PdAuSn8 in C222 was studied in DFT (PBEsol), where its enthalpy of formation equals -0.21 eV per atom.
Within DFT (PBEsol), MoWO6 in Amm2 (-0.8% biaxial strain in the (001) plane) (remark: doubtful: the result may have an error that comes from the set-up or the analysis) is found to have an effective mass of electrons of 0.43 m0.
Within DFT (PBE), FeIrNi2 in Pmm2 (+1.5% uniaxial strain along [010]) is found to have a density of electronic states g(E) within roughly 0.2 eV on either side of the Fermi level of 1.198 states/eV per atom, a spin polarisation in the vicinity of the Fermi level of -1.91 %, a maximum spin magnetic moment on a single atom of 2.864 μ_B, an E(ε) − E(0) of 1.622 meV/atom and a uniaxial stress σ (positive in tension) of 2.819 GPa.
Within rev-vdW-DF2, MoWS4 in P-6m2 (-0.8% biaxial strain in the (0001) plane) is found to have a volume of 17.7 Å³/atom.
ZrSSe in P-3m1 was studied in r2SCAN+D3(BJ), where its B0 equals 36 GPa.
Within r2SCAN+D3(BJ), SnF2Br2 in Cmmm (+1.2% biaxial strain in the (010) plane) (remark: doubtful) is found to have a directionally averaged hole effective mass (harmonic mean) of 3.695 m0.
Ba2SrSn3O9 in P-3m1 was studied in DFT (PBEsol) (remark: doubtful: it includes the strain energy of another functional's geometry), where its enthalpy of formation equals -2.18 eV per atom.
Pb2GeSn in P3m1 was studied in DFT (r2SCAN), where its density of electronic states g(E) within roughly 0.2 eV on either side of the Fermi level equals 0.183 states/eV per atom.
InAlN2 in P3m1 (+1% uniaxial strain along [0001]) was studied in DFT (PBEsol) (remark: without LO-TO splitting), where its highest-frequency Γ mode without LO–TO splitting equals 697 cm^-1.
Within PBE+D3(BJ), chair graphane (CH) (+4.5% shear strain between [11-20] and [1-100]) is found to have a static εr of 3.5.
LiNi2F6 in P42nm was studied in PBE+U, where its volume equals 10.9 Å³/atom.
Within RPBE, Mn2P in P-62m (no spin) is found to have a volume of 11.2 Å³/atom. Measurements on Mn2P (P-62m) find a volume of 12.26 Å³/atom (diffraction).
Within PBE+D3(BJ), Al2TeSe in P-6m2 (+4.5% shear strain between [11-20] and [0001]) is found to have an average nearest-neighbour interatomic distance of 2.545 Å, a shortest Se–X distance (X in the first shell) of 2.501 Å and a d_max from Se to its first coordination shell of 2.504 Å.
Within PBEsol+D3(BJ), Mg3CdZn4O8 in Pm is found to have an effective mass of electrons of 0.20 m0.
MgCd2ZnO4 in R3m was studied in LAK (remark: doubtful: it includes the strain energy of another functional's geometry), where its enthalpy of formation equals -1.79 eV per atom.
Within WC, a sheet of HfZrTiSe6 (+0.75% biaxial strain in its plane) is found to have an ionization energy of 5.41 eV.
Within PET-OMat-S (machine-learned potential), Ba3SrO4 in Pm-3m is found to have a B0 of 69 GPa.
Within MACE-MPA-0 (machine-learned potential), Zn3Sb2P4 in P-43m is found to have a volume of 23.9 Å³/atom.
Within PET-MAD-S 1.6 (machine-learned potential), Sb3GaAs4 in P3m1 (at 1 GPa) is found to have a volume of 28.6 Å³/atom.
Within DFT (PBEsol), CaRuO3 in I4/mcm is found to have a density of electronic states g(E) within roughly 0.2 eV on either side of the Fermi level of 0.731 states/eV per atom, a spin polarisation in the vicinity of the Fermi level of -27.31 % and a maximum spin magnetic moment on a single atom of 0.241 μ_B.
Within rSCAN, BeCl2 in P-3m1 (remark: doubtful: it includes the strain energy of another functional's geometry) is found to have a structural energy difference relative to the Ibam form of 267.2 meV/atom.
Within DFT (r2SCAN), GaAl4PAs4 in R3m (-1% biaxial strain in the (0001) plane) is found to have a minimum optical phonon frequency ω_min at the Γ point (imaginary modes negative) of 52.54 cm^-1, a mean high-frequency relative permittivity of 8.492 and a n∞ (orientational average) of 2.914.
ZnGaAlO4 in Imma was studied in PBE+D3(BJ) (remark: doubtful), where its directionally averaged hole effective mass (harmonic mean) equals 1.633 m0.
Within PBE+SOC, NaAgTe in P4/nmm is found to have a calculated band-gap energy of 0.20 eV.